Calculated properties

With HSE06@PBE, we obtain for the Al(In)⁰ defect (site 2 of 4) in ordered In0.8Al0.2P0.2As0.8 [Cm] (30-atom supercell) a calculated max. energy gap near E_F of 0.841 eV and a calculated HOMO-LUMO gap of 0.841 eV.
Calculations on the Zn(Mg)⁰ defect (site 1 of 3) in ZnMg5O6 [C2/m] (24-atom supercell) with HSE06@PBE yield a calculated max. energy gap near E_F of 5.008 eV and a calculated HOMO-LUMO gap of 5.008 eV.
With HSEsol, we obtain for Zn2MgO3 [P3m1] a calculated max. energy gap near E_F of 2.917 eV and a calculated HOMO-LUMO gap of 2.917 eV. In experiments on Zn2MgO3 (alloy, P63mc), the band gap is 3.99 eV (film, optical transmission).
Calculations on the Vac(In)⁰ defect in InGaZnO4 (indium gallium zinc oxide) [R3m] (28-atom supercell) with HSEsol yield a calculated max. energy gap near E_F of 1.625 eV, a calculated HOMO-LUMO gap of 0.000 eV, a net magnetic moment of the simulation cell (spin only) of 3 Bohr magnetons and a highest spin moment of any atom of 0.535 Bohr magnetons. In experiments on undoped InGaZnO4 (R-3m), the band gap is 3.27 eV (powder, optical gap).
Calculations on ordered Hf0.5Zr0.5GeO4 [I-4] with HSE06@PBE yield a calculated max. energy gap near E_F of 5.801 eV and a calculated HOMO-LUMO gap of 5.801 eV.
Calculations on BiNbLi2O6 [R3] with PBE yield a calculated max. energy gap near E_F of 2.055 eV and a calculated HOMO-LUMO gap of 1.707 eV.
Calculations on the As(O) defect (next to 1 Al and 2 Nb) in AlNbO4 (aluminum orthoniobate) [Cmmm] (1-in-16 replacement) with HSE03 (remark: doubtful) yield a calculated max. energy gap near E_F of 0.965 eV.
With PBE+D3(BJ), we obtain for InGa3Te2Se2 [P3m1] a calculated max. energy gap near E_F of 0.347 eV and a calculated HOMO-LUMO gap of 0.347 eV.
Calculations on the Bi(Pb) defect (site 3 of 3) in Pb6SeTe5 [P-3m1] (1-in-18 replacement) with PBEsol yield a calculated max. energy gap near E_F of 0.402 eV and a calculated HOMO-LUMO gap of 0.000 eV.
Calculations on the In(Si) defect in β-trisilicon tetranitride [P63/m] (16.7% In doping) with MS2 yield a calculated max. energy gap near E_F of 3.415 eV and a calculated HOMO-LUMO gap of 0.000 eV. Experiment gives undoped Si3N4 (amorphous) a band gap of 5.0 eV (stoichiometric).
Calculations on GaInO3 [R32] with PBEsol+D3(BJ) yield a calculated max. energy gap near E_F of 1.302 eV and a calculated HOMO-LUMO gap of 1.302 eV. Experimentally, GaInO3 (β-Ga2O3 type, C2/m) has a band gap of 3.3 eV (approximate).
Calculations on the Ga(Al)⁰ defect in AlGa2As3 [P3m1] (24-atom supercell) with PBE0 yield a calculated max. energy gap near E_F of 1.968 eV and a calculated HOMO-LUMO gap of 1.968 eV.
With PBE, we obtain for the Vac(Cl)⁰ defect in InCl (indium monochloride) [Cmcm] (24-atom supercell) a calculated max. energy gap near E_F of 0.732 eV and a calculated HOMO-LUMO gap of 0.000 eV.
With PBEsol+U, we obtain for the Vac(O)⁰ defect in CuAuO [Cmme] (24-atom supercell) a calculated max. energy gap near E_F of 0.652 eV and a calculated HOMO-LUMO gap of 0.652 eV.
Calculations on a neutral Ta-on-Ga antisite in Sr3Ga3Si2TaO14 [P321] (46-atom cell) with PBEsol (remark: doubtful: the moment doesn't fit the electron count, so bands are partly filled on this k-mesh) yield a calculated max. energy gap near E_F of 4.079 eV and a calculated HOMO-LUMO gap of 0.000 eV.
Calculations on F substituting for O (next to 1 W) in WO3 [P-421m] (1 in 24) with HSE06 yield a calculated max. energy gap near E_F of 1.989 eV and a calculated HOMO-LUMO gap of 0.000 eV. Experimentally, WO3 (P21/c) has a band gap of 2.7 eV (n-type).